{"compound": "CaMgIn", "space_group": "P-62m", "system": "(10-10) surface, 20.7 Å film", "method": "r²SCAN", "work function Φ [eV]": 3.1}
{"compound": "trigonal tantalum niobium molybdenum carbide TaNbMo₂C₂", "space_group": "P3m1", "system": "Zr_{Ta}, 1 in 4", "method": "r²SCAN", "unit-cell edge length a [Å]": 3.108, "c [Å]": 9.576, "average distance from the dopant site to its 3 nearest neighbors [Å]": 2.251, "relative change in volume per atom [%]": 1.270}
{"compound": "triclinic MgGa₂SeSTe₂", "space_group": "P1", "method": "GGA-PBEsol", "remark": "doubtful", "hole effective mass m_h* harmonically averaged over directions [m_0]": 0.719}
{"compound": "tetragonal magnesium copper phosphide MgCuP(001)", "space_group": "P4/nmm", "system": "12.2 Å film", "method": "mTASK", "E_vac − E_VBM [eV]": 2.3}
{"compound": "FeF2", "space_group": "C2/m", "experimental value": "FeF2 (P42/mnm): volume = 12.16 Å³/atom (diffraction)", "method": "LDA", "remark": "not the ground state", "volume [Å3/atom]": 11}
{"compound": "pyrochlore Lu₂Sn₂O₇", "system": "Ti_{Lu}, 1 in 8", "method": "HSE06", "calculated E_LUMO − E_HOMO [eV]": 2.461, "net spin magnetic moment per cell [Bohr magnetons]": 1, "largest local magnetic moment (spin contribution) [Bohr magnetons]": 0.784}
{"compound": "CdSnGeO4", "space_group": "Pmc21", "system": "Si substituting for Ge, 1 in 4", "method": "GGA-PBEsol", "energy of substitution [eV]": -0.9}
{"compound": "tetragonal zirconium vanadium manganese germanide Zr₂VMnGe₂(001)", "space_group": "P-4m2", "system": "14.1 Å film", "method": "GGA-PBEsol", "work function Φ [eV]": 3.2}
{"compound": "monoclinic InGa₂TeSe₂", "space_group": "Cm", "system": "two-dimensional structure, 2 layers", "method": "vdW-DF-cx", "remark": "doubtful", "E_vac − E_VBM [eV]": 5.0}
{"compound": "tetragonal TaRuRhGa intermetallic", "space_group": "I-4m2", "system": "(100) slab, 6.2 Å film", "method": "HSE06", "calculated E_gap [eV]": 0.0}
{"compound": "tetragonal Ta₈Pt intermetallic", "space_group": "I4/mmm", "method": "EAM (force field)", "second-order elastic constant C44 [GPa]": 81.64, "Poisson's ratio ν_H in the Hill approximation": 0.350, "polycrystalline P-wave velocity [km s⁻¹]": 4.035, "aggregate shear-wave velocity V_S [km s⁻¹]": 1.938, "Debye temperature from elastic wave velocities [K]": 248.0}
{"compound": "Ta2CoAl3", "space_group": "P63/mmc", "method": "HSE06", "calculated E_gap [eV]": 0.0}
{"compound": "pyrite-type GeN₂", "system": "Br_{Ge}, 1 in 8", "method": "r²SCAN", "net spin magnetic moment per cell [Bohr magnetons]": 0.999, "largest local magnetic moment (spin contribution) [Bohr magnetons]": 0.273}
{"compound": "Au4Si", "space_group": "C2221", "method": "rMS-RPBEl", "density of states within about 0.2 eV of the Fermi energy [states/eV per atom]": 0.113}
{"compound": "Sc6Cu5Zn", "space_group": "Cmmm", "system": "(010) surface, 20.5 Å film", "method": "WC", "remark": "doubtful: it includes the strain energy of another functional's geometry", "specific surface energy [J/m²]": 1.6}
{"compound": "monoclinic PtSTe", "space_group": "P2₁/m", "system": "V_{Pt}×, 24-atom cell, from the pure elements", "method": "rev-vdW-DF2", "remark": "doubtful: it includes the strain energy of another functional's geometry", "E_form [eV]": 1.8}
{"compound": "B2AsP", "space_group": "P-4m2", "method": "GW (G0W0 from HSE06)", "calculated E_gap [eV]": 2.1}
{"compound": "rhombohedral tungsten molybdenum sulfide W₄MoS₁₀", "space_group": "R3m", "system": "I_{S} (site 5 of 10), 1 in 30", "method": "rVV10", "energy of substitution [eV]": 1.9}
{"compound": "NaAgF4", "space_group": "I4/mcm", "system": "neutral O interstitial, 24-atom cell", "method": "LDA", "calculated largest gap near E_F [eV]": 1.972, "calculated E_LUMO − E_HOMO [eV]": 0.903}
{"compound": "orthorhombic manganese iron cobalt arsenide MnFeCo₂As₂", "space_group": "Pmc2₁", "method": "r²SCAN", "ΔE_f [eV atom⁻¹]": -0.2}
{"compound": "As₂Te₃", "system": "Cl_{Te} (3-fold site) in a sheet, 16.7% Cl", "method": "LDA", "remark": "doubtful", "work function Φ [eV]": 5.2}
{"compound": "trigonal yttrium scandium antimonide YScSb₂(11-20)", "space_group": "P-3m1", "system": "12.6 Å film", "method": "HSEsol", "work function Φ [eV]": 4.2}
{"compound": "ThOI2", "space_group": "R3m", "system": "sheet, 1 layer", "method": "r²SCAN+D3(BJ)-ATM", "calculated E_g (direct) [eV]": 2.013}
{"compound": "Y6In2NO", "space_group": "Fm-3m", "system": "neutral O vacancy, 40-atom cell, from the pure elements", "method": "r²SCAN", "E_form [eV]": 7.1}
{"compound": "rhombohedral AgCu₈ intermetallic", "space_group": "R-3", "system": "(0001) slab, 12.5 Å film", "method": "BLYP", "remark": "doubtful: it includes the strain energy of another functional's geometry", "specific surface energy [J/m²]": 1.2}
{"compound": "Mg2Au4Sn", "space_group": "C2/m", "method": "r²SCAN", "unit-cell edge length a [Å]": 8.565, "cell length b [Å]": 4.452, "c [Å]": 14.12}
{"compound": "cubic scandium zirconium oxide Sc₃ZrO", "space_group": "Pm-3m", "system": "V_{Sc}×, 40-atom cell, from the pure elements", "method": "vdW-DF3-opt2", "remark": "doubtful: it includes the strain energy of another functional's geometry", "E_form [eV]": 2.8}
{"compound": "monoclinic CaHOAt", "space_group": "C2/m", "method": "GGA-PBEsol", "electron band mass [m_0]": 0.23}
{"compound": "trigonal LaScCu₃Ni intermetallic", "space_group": "P3m1", "method": "vdW-DF-cx", "remark": "doubtful: it includes the strain energy of another functional's geometry", "ΔH_mix relative to LaScCu₄ (P6/mmm) and LaScNi₄ (P6/mmm) [meV atom⁻¹]": -5.022}
{"compound": "rhombohedral LaYPS", "space_group": "R3m", "system": "V_{Y}×, 52-atom cell, from the pure elements", "method": "GGA-PBEsol", "E_form [eV]": 4.3}
{"compound": "trigonal MgIn₆Sn₂ intermetallic", "space_group": "P-3m1", "system": "(10-11) slab, 8.2 Å film", "method": "HSE06", "remark": "doubtful: it includes the strain energy of another functional's geometry", "specific surface energy [J/m²]": 0.4}
{"compound": "Y3CoTe", "space_group": "P21/m", "system": "(110) surface, 13.8 Å film", "method": "LDA", "density of states within about 0.2 eV of the Fermi energy [states/eV per atom]": 0.958}